crystal, space group, case, experimental value, functional, remark, result
Hg3Zn5S5Se3, P3m1, -, -, DFT (r2SCAN), -, volume per atom 23 Å3/atom
La3ZnCdSn2, Imm2, -, -, TM, -, density of electronic states g(E) within roughly 0.4 eV on either side of the Fermi level 0.894 states/eV per atom
PtAu3, C2/m, biaxially strained by +1.2% in the (001) plane, -, EAM (force field), -, lowest zone-center optical phonon frequency (negative if imaginary) 43.34 1/cm
Ir2PtCuAl4, C222, -, -, hybrid DFT (HSE06), -, volume per atom 14 Å3/atom
Mg2CdZnO4, Cm, "+1% biaxial strain in the (001) plane, other dimensions held", -, HISS, -, theoretical band gap 3.8 eV
TiPdPtGa, F-43m, keeping the TiPdNiGa lattice, -, hybrid DFT (HSE06), without LO-TO splitting, top zone-centre optical mode 258 1/cm
Mg6NbV2Pb3, C2/m, -, -, DFT (r2SCAN), -, density 6.453 g/cm^3; average nearest-neighbor distance 3.047 Å; unit cell dimension a 10.68 Å; b lattice parameter 6.171 Å; c 7.512 Å; lattice parameter β (conventional cell) 90.63 °
YZnSn2, P4/nmm, biaxially strained by -1% in the (001) plane, -, hybrid DFT (HSE06), -, theoretical band gap 0.0 eV
chalcopyrite AgAlS2, -, at a pressure of 1.5 GPa, "AgAlS2 (chalcopyrite, I-42d) at ambient pressure: band gap 3.13 eV", AM05, -, "theoretical direct gap Eg,dir 1.982 eV"
LaPtO4, P-1, -, -, DFT (r2SCAN), -, volume per atom 14 Å3/atom
WMoS3Se, P3m1, -, -, MGGAC, -, theoretical band gap 0.6 eV
La2AgCu, P4/mmm, -, -, DFT (LDA), -, volume per atom 24 Å3/atom
WO3, P-421m, -2.25% biaxial (100) strain at constant perpendicular cell length, -, DFT (PBEsol), without LO-TO splitting, top zone-centre optical mode 1037 1/cm
Cs2AgAuTiS4, C222, at a pressure of 1 GPa, -, DFT (r2SCAN), -, volume per atom 27 Å3/atom
PbZn3Se2Te2, Cm, -, -, DD-r2SCANH, -, "theoretical direct gap Eg,dir 2.219 eV"
In3Ga2P3As2, Imm2, +2% biaxial (001) strain at constant perpendicular cell length, -, MACE-MPA-0+D3(BJ) (machine-learned potential), -, lowest zone-center optical phonon frequency (negative if imaginary) 53.42 1/cm
TiRh3, Pm-3m, under uniaxial strain of +1.5% in the [111] direction, -, hybrid DFT (HSE06), without LO-TO splitting, top zone-centre optical mode 241 1/cm
CoPdNi4, Cmmm, -, -, r2SCAN+rVV10, -, density of electronic states g(E) within roughly 0.2 eV on either side of the Fermi level 1.053 states/eV per atom; degree of spin polarisation around EF -71.36 %; largest on-site spin moment 2.107 μ_B
In4B2As3Sb3, P3m1, -, -, optB86b-vdW, -, density of electronic states g(E) within roughly 0.4 eV on either side of the Fermi level 0.172 states/eV per atom
cubic perovskite SrFeO3, Pm-3m, biaxially strained by +1.5% in the (110) plane, "unstrained SrFeO3 (cubic perovskite, Pm-3m): highest zone-centre phonon 559 cm⁻¹ (300 K, far-infrared ellipsometry)", DFT (PBEsol), without LO-TO splitting, top zone-centre optical mode 531 1/cm
Zr4N, Cmmm, -, -, SCAN+rVV10, -, enthalpy of formation -0.8 eV/atom
La2Co4Si3Ge, Amm2, -, -, DFT (r2SCAN), -, enthalpy of formation -0.6 eV/atom
Ti2Co, I4/mmm, -, -, HISS, -, net spin moment 0.1 μB/atom
RuIn2, Fddd, -, -, DFT (PBEsol), -, enthalpy of formation 0.0 eV/atom
Ca2CdO3, P-3m1, keeping the Ca2MgO3 lattice, -, DFT (PBEsol), -, theoretical band gap 2.9 eV
BaPtIn5, P4/mmm, -, -, hybrid DFT (HSE06), -, bulk modulus K 52 GPa
ScSi2, I41/amd, keeping the YSi2 lattice, -, DFT (PBEsol), -, "density of electronic states g(E) within roughly 0.2 eV on either side of the Fermi level 0.501 states/eV per atom; unscreened plasma energy averaged over polarisation directions 5.032 eV; in-plane Drude plasma frequency 4.566 eV; c-axis Drude plasma frequency 5.852 eV; product of resistivity and electron mean free path, averaged over directions 12.10 10⁻¹⁶ Ω m²; resistivity–mean free path product in the basal plane 13.70 10⁻¹⁶ Ω m²"
La2CuAgPt4Zn4, P2/m, -, -, vdW-DF3-opt1, -, enthalpy of formation -0.6 eV/atom
TlMgGaI2Br4, C2, on the lattice of TlMgInI2Br4, -, DFT (r2SCAN), -, lowest zone-center optical phonon frequency (negative if imaginary) 26.36 1/cm; average electronic part of the relative permittivity 3.905; static refractive index n(0) averaged over directions 1.976
TeAsCl, P3m1, -, -, HSE06+D3, -, unit cell dimension a 3.875 Å; c 6.182 Å; density 4.916 g/cm^3; average nearest-neighbor distance 2.745 Å; average distance from As to its 6 nearest neighbors 2.748 Å
Mg2PtO4, Cmmm, -, -, SevenNet-l3i5 (machine-learned potential), -, bulk modulus K 109 GPa
Na2PdO2, R-3m, -, -, DFT (PBEsol), -, lowest zone-center optical phonon frequency (negative if imaginary) 125.4 1/cm